Simulation summary

When BeZn₃TeS₃ (Cm) is calculated with DFT-HSE06, the calculated energy gap is 3.0 eV.

When ferroelectric lithium niobate (R3c) is calculated with MACE-MPA-0+D3(BJ) (machine-learned potential), the V/N is 11 Å3/atom. When it is measured, the volume is 10.62 Å³/atom (diffraction).